DFT results

Al1 Ga1 N3 Sc1 (space group #44), under uniaxial strain of -1.5% in the [010] direction by HSE06 → computed bandgap energy 2.95 eV
ordered Cd$_{0.5}$Hg$_{0.5}$S (space group #122), (100) biaxial strain, ε = +1% by r²SCAN → lowest optical phonon frequency at Γ (imaginary shown as negative) 28.41 cm⁻¹
Lu3AuO6 (space group P-1) by PBEsol → lowest optical phonon frequency at Γ (imaginary shown as negative) 83.37 cm⁻¹, mean electronic dielectric constant ε$_{∞}$ 5.338, zero-frequency electronic refractive index (directional average) 2.311
Ga1 In2 Se1 Te2 (space group #164) by LDA (remark: doubtful) → density of states within about 0.2 eV of the Fermi energy 0.383 states/eV per atom
Au1 Ba2 O3 (space group #71) by LDA → computed bandgap energy 0.00 eV
alpha-SnS (space group Pnma), -0.75% biaxial strain in the (001) plane by r²SCAN → length of lattice vector a 11.26 angstrom, lattice constant b 3.925 angstrom, c-axis length 4.597 angstrom, mass per unit volume 4.928 g/cm^3, mean nearest-neighbour distance 2.635 angstrom, d$_{min}$(Sn–first shell) 2.635 angstrom; vs expt.: SnS (Pnma): a = 11.19, b = 3.98, c = 4.33 Å (295 K, synchrotron powder XRD, on the paper's own axes); unstrained SnS (orthorhombic, Pnma): density 5.22 g/cm³ (298 K)
Pd1 Sr2 (space group #140) by LDA (remark: doubtful: it includes the strain energy of another functional's geometry) → formation enthalpy -0.37 eV/atom
YRu2RhB2 (space group Cmmm) by PBEsol → formation enthalpy -0.58 eV/atom